Computed values

Formula & Space group & Case & Method & Volume [Å³/atom] & measured \\
\hline
monoclinic MnCaS$_{2}$O$_{8}$ & C2/m & - & PBEsol & 12.9 & - \\
monoclinic AlGa$_{2}$In$_{4}$AsSb$_{6}$ & Cm & - & PBEsol & 31.0 & - \\
rhombohedral Zn$_{3}$Hg$_{4}$Se$_{2}$Te$_{5}$ & R3m & +1.6% biaxial strain in the (11-20) plane & r2SCAN & 31.3 & - \\
BaMgO2 & P4/nmm & at 12 GPa & HSE06 & 13.6 & - \\
tetragonal RuTa$_{2}$Ti$_{2}$ & I4/mmm & - & PET-OMat-S (machine-learned potential) & 16.5 & - \\
rhombohedral Au$_{3}$Rb$_{2}$CsP$_{2}$ & R$\bar{3}$m & - & SCAN & 29.8 & - \\
orthorhombic In$_{5}$Ga$_{2}$P$_{7}$ & Imm2 & - & PBEsol & 23.8 & - \\
HfTaV2C4 & Cmmm & - & r2SCAN & 10.5 & - \\
β-cristobalite SiO2 & I-42d & - & r2SCAN & 15.0 & SiO2 (P3121): volume 12.56 Å³/atom (diffraction) \\
orthorhombic ordered W$_{2}$Al$_{0.5}$Ga$_{0.5}$ & Cmmm & - & PBEsol & 15.3 & - \\
monoclinic InTlSe & P2$_{1}$/m & - & SOGGA & 29.2 & - \\
rhombohedral Ga$_{2}$Al$_{4}$SbAs$_{5}$ & R3 & - & HSE06 & 23.9 & - \\